Computed values

hexagonal Ta<sub>2</sub>Mo<sub>3</sub>N<sub>5</sub> (space group #187) | PET-OMat-S (machine-learned potential) | average volume per atom: 10 Å³/atom
cubic ZnCu<sub>3</sub>O<sub>4</sub> (space group #221) | HSE06+D3(BJ) | average volume per atom: 9 Å³/atom
orthorhombic FeAl<sub>2</sub> (space group #69) | DFT-PBEsol | average volume per atom: 15 Å³/atom
cubic Ba<sub>2</sub>TlTaO<sub>6</sub> (space group #225) | DFT-HSE06 | average volume per atom: 15 Å³/atom
Sn2ZnO3 (space group P21/m) | DFT-PBEsol | average volume per atom: 17 Å³/atom
spinel cadmium indium oxide, +1% uniaxial strain along [001] | r2SCAN+D4 | average volume per atom: 14 Å³/atom [experiment: unstrained CdIn2O4 (Fd-3m): volume = 13.75 Å³/atom (diffraction)]
orthorhombic La<sub>2</sub>Ru<sub>2</sub>Zn (space group #71) | DFT-HSE06 | average volume per atom: 21 Å³/atom
triclinic HgGaI<sub>4</sub> (space group #2) | vdW-DF3-opt1 | average volume per atom: 37 Å³/atom
triclinic Li<sub>2</sub>InAlSeS<sub>3</sub> (space group #1), -1.6% biaxial strain in the (001) plane | PET-MAD-S 1.6 (machine-learned potential) | average volume per atom: 22 Å³/atom
La2O2Se (space group P-3m1) | DFT (LDA) | average volume per atom: 20 Å³/atom [experiment: volume = 20.44 Å³/atom (diffraction)]
beta-copper tetraiodomercurate, -1.5% uniaxial strain along [001] | TM | average volume per atom: 31 Å³/atom [experiment: unstrained Cu2HgI4 (I-42m): volume = 32.45 Å³/atom (diffraction)]
monoclinic K<sub>2</sub>Li<sub>2</sub>HfSe<sub>4</sub> (space group #12) | r2SCAN+D3(BJ)-ATM | average volume per atom: 24 Å³/atom
monoclinic silicon(IV) oxide (space group #9) | DFT-PBEsol | average volume per atom: 15 Å³/atom [experiment: volume = 14.65 Å³/atom (diffraction)]
tetragonal Y<sub>3</sub>AgAuIn (space group #139) | DFT-PBEsol | average volume per atom: 24 Å³/atom
SrBi2O6 (space group P-31m) | DFT-r2SCAN | average volume per atom: 16 Å³/atom [experiment: volume = 15.77 Å³/atom (diffraction)]
hexagonal CsAgTe (space group #187) | rSCAN | average volume per atom: 38 Å³/atom
orthorhombic BaSrCu<sub>3</sub>O<sub>5</sub> (space group #38), -1% biaxial strain in the (001) plane | MACE-MPA-0 (machine-learned potential) | average volume per atom: 14 Å³/atom
tetragonal RbNa<sub>2</sub>TaSe<sub>4</sub> (space group #121), at 8 GPa | r2SCAN+D3(BJ) | average volume per atom: 24 Å³/atom
hexagonal SiSn (space group #186), at 1 GPa | GFN1-xTB (tight binding) | average volume per atom: 27 Å³/atom
tetragonal Ba<sub>2</sub>HfS<sub>4</sub> (space group #139) | optPBE-vdW | average volume per atom: 28 Å³/atom
tetragonal MnAu<sub>2</sub> (space group #139) | DFT-HSE06 | average volume per atom: 17 Å³/atom
monoclinic HfSn<sub>2</sub>PtS<sub>8</sub> (space group #12), -1.5% biaxial strain in the (100) plane | DFT-r2SCAN | average volume per atom: 22 Å³/atom
tetragonal Ca<sub>3</sub>SnTe<sub>4</sub> (space group #121) | DFT (LDA) | average volume per atom: 42 Å³/atom
tetragonal LiNa<sub>2</sub>BN<sub>2</sub> (space group #139) | DFT (LDA) | average volume per atom: 13 Å³/atom